Simulation summary

1. TiP₂S₆ (R3): PBEsol+DMFT calculated band gap 1.44 eV
2. Rb2AgPS4 (P-1): HSEsol calculated band gap 3.33 eV [experiment: band gap 2.6 eV (298 K, diffuse reflectance)]
3. (112̄0) Nb₂CSi surface (P6₃/mmc), 6.4 Å film: rev-vdW-DF2 calculated band gap 0.00 eV
4. AmCl₃ (P6₃/m): r²SCAN+SOC (remark: doubtful) calculated band gap 0.00 eV